First-principles data

- 2H-tungsten(IV) selenide, under an applied pressure of 1.5 GPa: PET-OMat-S+D3(BJ) (machine-learned potential) V/N 19.5 Å³/atom; vs expt.: WSe2 (P63/mmc) at ambient pressure: volume 20.26 Å³/atom (diffraction)
- monoclinic C₂TaTiV (No. 5): HSE V/N 11.8 Å³/atom
- orthorhombic Nb₂Pd₃Pt (No. 25): BLYP V/N 16.7 Å³/atom
- rhombohedral I₆Li₂Sn (No. 148): r2SCAN+D3(BJ) V/N 34.3 Å³/atom
- trigonal N₂Sc₃ (No. 164): mBEEF V/N 14.3 Å³/atom
- monoclinic Pd₅Sn (No. 12): HSE12s V/N 15.5 Å³/atom
- InO (I4/mmm): OFR2 V/N 18.1 Å³/atom
- tetragonal GeSi₃ (No. 122), +1.5% strain applied along the [100] axis: LDA V/N 20.5 Å³/atom
- orthorhombic Au₂Cu₂ScSn (No. 44): GGA-PBEsol V/N 16.8 Å³/atom
- orthorhombic Br₄Cu₂LiRb (No. 23): MS-PBEl V/N 33.6 Å³/atom
- trigonal AsB₆P₂Sb₃ (No. 156), -1.6% equibiaxial strain in (101̄0): r2SCAN+rVV10 V/N 14.7 Å³/atom
- SiGeC2 (Ama2): r²SCAN V/N 14.2 Å³/atom
- Rb2Ca2H4ClF (I4/mmm): GGA-PBEsol V/N 19.8 Å³/atom
- cubic Pt₃Rh (No. 221), under an applied pressure of 2 GPa: SCAN V/N 14.3 Å³/atom
- 1T-platinum disulphide, under an applied pressure of 4.5 GPa: PET-OMat-S+D3(BJ) (machine-learned potential) V/N 16.2 Å³/atom; vs expt.: PtS2 (P-3m1) at ambient pressure: volume 18.26 Å³/atom (diffraction)
- orthorhombic MgNb₂O₅ (No. 63): HSE V/N 14.1 Å³/atom
- cubic GeRu (No. 221): TM V/N 13.5 Å³/atom
- YHfNi (P4/nmm): HSE V/N 21.7 Å³/atom
- cubic Cu₄IrTi (No. 216): WC V/N 12.4 Å³/atom
- monoclinic FrRbSe₄ (No. 12): HSE (remark: doubtful: it relaxed to a cell whose proportions differ from the given one's by over 8%) V/N 35.9 Å³/atom
- tetragonal Ga₅IrTa (No. 123): GGA-PBEsol V/N 16.2 Å³/atom
- tetragonal CaO₂Sr (No. 141), +1.5% strain applied along the [110] axis: GGA-PBEsol V/N 15.3 Å³/atom
- RbAg2CuS2 (I4/mmm): PBEsol+D3(BJ) V/N 22.2 Å³/atom
- tetragonal Cu₃LaLuSc (No. 139): MACE-MPA-0 (machine-learned potential) V/N 20.4 Å³/atom